First-principles data

| crystal | symmetry | system | functional | remark | result | experimental value |
|---|---|---|---|---|---|---|
| Sn3SSe5 | - | isolated sheet | DFT-PBEsol | - | calculated E_g^dir 1.220 eV | - |
| orthorhombic TiMoS5 | Pmn21 | - | DFT-PBEsol | - | volume per atom 23 Å³/atom | - |
| NaFeO2 | C2/m | - | DFT-PBEsol | - | maximum site-projected spin moment 3.589 Bohr magnetons | NaFeO2 (β, Pna21): ordered moment = 4.2 μB (for Fe, 290 K) |
| tetragonal Pb2ZrSnO6 | P4mm | - | DFT-PBEsol | - | calculated electronic band gap 2.3 eV | - |
| hcp Rh | P63/mmc | +2.4% uniaxial strain along [11-20], other dimensions held | SCAN | - | average DOS within approximately ±0.2 eV of the Fermi level 1.723 states/eV per atom | - |
| rhombohedral AuAgIn6 | R-3m | - | DFT-PBE | doubtful | average DOS within approximately ±0.2 eV of the Fermi level 0.408 states/eV per atom | - |
| tetragonal ordered Hf0.5Ti0.5N | P4/nmm | - | DFT-PBE | - | calculated density 9.748 g/cm³; average nearest-neighbour interatomic distance 2.119 Å; cell parameter a 3.132 Å; cell length c 8.835 Å; mean bond length between the Ti site and its 6 nearest neighbours 2.201 Å | - |
| monoclinic ordered Ga0.2Al0.8As | Cm | - | PET-MAD-S 1.6+D3(BJ) (machine-learned potential) | - | ΔE_f -0.6 eV per atom | - |
| tetragonal Cr3GeP | P-421m | - | DFT (LDA) | doubtful | average DOS within approximately ±0.2 eV of the Fermi level 0.600 states/eV per atom; degree of spin polarisation around E_F 35.69 %; maximum site-projected spin moment 1.994 Bohr magnetons | - |
| cubic Ru (ruthenium) | Fm-3m | - | DFT-PBE | - | bulk modulus B_0 306 GPa | Ru (P63/mmc): bulk modulus = 320.8 GPa (298 K, isothermal) |
| hexagonal ScInO3 | P63/mmc | at the lattice parameters of ScGaO3 | DFT-PBEsol | - | average nearest-neighbour interatomic distance 1.998 Å; mean bond length between the In site and its 5 nearest neighbours 1.960 Å | - |
| trigonal InGaNSb | P3m1 | - | PET-OMAD-S (machine-learned potential) | - | volume per atom 21 Å³/atom | - |
| TiTaC2 | R-3m | on the lattice of ZrTaC2 | LAK | - | average DOS within approximately ±0.2 eV of the Fermi level 0.321 states/eV per atom; average v_F 6.619 10⁵ m/s | - |
| monoclinic ordered Sn0.5Si0.5Se2 | C2 | - | SevenNet-l3i5 (machine-learned potential) | - | volume per atom 34 Å³/atom | - |
| orthorhombic TiSi (titanium monosilicide) | Cmmm | biaxially strained by +1% in the (001) plane | DFT-PBE | - | calculated electronic band gap 0.0 eV | unstrained TiSi (Pnma): band gap = 0 eV (metallic, no gap) |
| rhombohedral bismuth | R-3m | - | DFT (LDA) | - | volume per atom 34 Å³/atom | volume = 35.38 Å³/atom (diffraction) |
| hexagonal KSnPBr2 | P-6m2 | - | DFT-PBE | doubtful | average DOS within approximately ±0.2 eV of the Fermi level 0.684 states/eV per atom | - |
| trigonal La2MgIn9 | P-3m1 | biaxially strained by +3% in the (0001) plane | DFT-PBE | doubtful | strain energy per atom 14.19 meV/atom | - |
| cubic AlCu | Pm-3m | under 6 GPa | AM05 | - | average DOS within approximately ±0.2 eV of the Fermi level 0.292 states/eV per atom | - |
| rhombohedral InCu3O2 | R-3m | biaxially strained by +1.2% in the (0001) plane | PW91 | - | lowest ω_opt(Γ) (< 0 if imaginary) 68.43 1/cm | - |
| α-alumina | - | under 10 GPa | DFT (LDA) | - | volume per atom 8 Å³/atom | Al2O3 (R-3c) at ambient pressure: volume = 8.50 Å³/atom (diffraction) |
| tetragonal CsMn2B2 | I4/mmm | at the lattice parameters of CsMn2P2 | DFT-PBE | - | magnetization M 0.7 μ_B/atom | - |
| cotunnite-type barium iodide | - | - | GLLB-SC | - | calculated E_g^dir 5.738 eV | - |
| orthorhombic Sr3Ir2O7 | Ccce | [100] axis strained uniaxially by +1% | DFT-PBEsol | doubtful | average DOS within approximately ±0.4 eV of the Fermi level 0.514 states/eV per atom | - |
| cubic PdNiSi | F-43m | - | PW91 | - | calculated electronic band gap 0.0 eV | - |
| kyanite (Al2SiO5) | P-1 | [001] axis strained uniaxially by +3% | rigid-ion Morse (force field) | - | volume per atom 9 Å³/atom | unstrained Al2SiO5 (P-1): volume = 9.14 Å³/atom (diffraction) |
| orthorhombic PbSi3CGe3 | Pmm2 | - | AM05 | - | average DOS within approximately ±0.2 eV of the Fermi level 0.215 states/eV per atom | - |
| Mn2SSe | P3m1 | on the lattice of Zn2SSe | DFT-PBEsol | - | average DOS within approximately ±0.2 eV of the Fermi level 0.822 states/eV per atom; average v_F 2.160 10⁵ m/s; degree of spin polarisation around E_F -43.36 %; maximum site-projected spin moment 3.983 Bohr magnetons | - |
| tetragonal LiAlO2 (lithium aluminate) | P41212 | - | DFT-r2SCAN | - | volume per atom 10 Å³/atom | volume = 10.52 Å³/atom (diffraction) |
| HfSSe | - | isolated sheet | DFT-PBE | - | calculated E_g^dir 1.629 eV | - |
| B1 indium nitride | - | - | rev-vdW-DF2 | - | volume per atom 13 Å³/atom | InN (P63mc): volume = 15.39 Å³/atom (diffraction) |
| monoclinic MoSeS (molybdenum sulfide selenide) | C2/m | biaxially strained by -2% in the (100) plane | r2SCAN+rVV10 | - | direction-averaged hole mass m_h (harmonic mean) 0.961 m_e | - |